Simulation summary

DFT (PBE) run on WMo7N8 [Cm] finished: a-axis lattice constant = 9.985 Å, lattice parameter b = 5.742 Å, cell length c = 5.673 Å
PBE+D3(BJ) run on Al₄Se₃S [P3m1] finished: a-axis lattice constant = 3.689 Å, cell length c = 16.21 Å
r2SCAN meta-GGA run on Si₅Ge₃ [P4̄3m], In_Si (next to 4 Si), 5% In finished: a-axis lattice constant = 5.552 Å, mean dopant–neighbour distance over the 4 closest atoms = 2.534 Å, relative change in volume per atom = 1.931 %
DFT (PBEsol) run on SiSn [R3̄m], Ga_Si, 1 in 14 finished: a-axis lattice constant = 4.234 Å, cell length c = 20.84 Å, mean dopant–neighbour distance over the 4 closest atoms = 2.551 Å, relative change in volume per atom = 0.393 %
DFT (PBE) run on nickel monosilicide, slab model of the (100) surface, about 8 Å thick finished: a-axis lattice constant = 3.335 Å, lattice parameter b = 5.640 Å, mean nearest-neighbor separation = 2.284 Å, height difference Δz between the highest and lowest atoms = 6.856 Å
DFT (PBEsol) run on TiRh [P6̄m2] finished: a-axis lattice constant = 2.856 Å, cell length c = 4.129 Å, density = 8.585 g cm⁻³, mean nearest-neighbor separation = 2.642 Å, shortest interatomic distance d_min = 2.642 Å [lab value: TiRh (phase not stated): density = 8.31 g/cm³]
DFT (PBEsol) run on InAl₃O₆ [R3], Sn_Al (site 1 of 3), 1 in 12 finished: a-axis lattice constant = 5.046 Å, cell length c = 13.46 Å, mean dopant–neighbour distance over the 6 closest atoms = 2.072 Å, relative change in volume per atom = 3.762 %
PBE+D3(BJ) run on orthorhombic tungsten ditelluride finished: a-axis lattice constant = 3.488 Å, lattice parameter b = 6.264 Å, cell length c = 13.60 Å, density = 9.813 g cm⁻³, mean nearest-neighbor separation = 2.746 Å, average spacing between adjacent layers = 6.801 Å [lab value: a = 3.496, b = 6.282, c = 14.073 Å (orthorhombic Td, earlier experimental lattice parameter, on the paper's own axes), density = 9.43 g/cm³ (orthorhombic, 298 K)]
DFT (PBEsol) run on ScInO₃ [R3c], Ti_In, 1 in 8 finished: a-axis lattice constant = 5.397 Å, cell length c = 14.38 Å, mean dopant–neighbour distance over the 6 closest atoms = 2.034 Å, relative change in volume per atom = -0.841 %
r2SCAN meta-GGA run on Al₃BiAsSb [P3m1] finished: a-axis lattice constant = 4.292 Å, cell length c = 10.54 Å, density = 4.803 g cm⁻³, mean nearest-neighbor separation = 2.586 Å, shortest interatomic distance d_min = 2.471 Å
DFT (PBEsol) run on HfTiBN [R3m] finished: a-axis lattice constant = 3.158 Å, cell length c = 15.77 Å
DFT (PBE) run on Al₂NP [P3m1], C_P, 1 in 9 finished: a-axis lattice constant = 3.434 Å, cell length c = 5.756 Å, mean dopant–neighbour distance over the 4 closest atoms = 1.954 Å, relative change in volume per atom = -3.625 %